Simulation summary

vdW-DF3-opt2 predicts that Heusler Ni2HfAl has an enthalpy of formation of -0.65 eV/atom. Experiment gives Ni2HfAl (Fm-3m) a formation enthalpy of -232.8 kJ/mol (high-temperature direct synthesis calorimetry).
TASK predicts that Tl3AsS4 fangite (on the r2SCAN+rVV10 structure) has a calculated direct band gap of 2.37 eV. Experimentally, it has a band gap of 1.8 eV.
revTPSS gives rhombohedral trinickel disulphide a magnetization M of 0.00 Bohr magnetons per atom.
r2SCAN0 gives bismuthyl iodate (Pca21) (on the r2SCAN+rVV10 structure) a calculated direct band gap of 4.80 eV.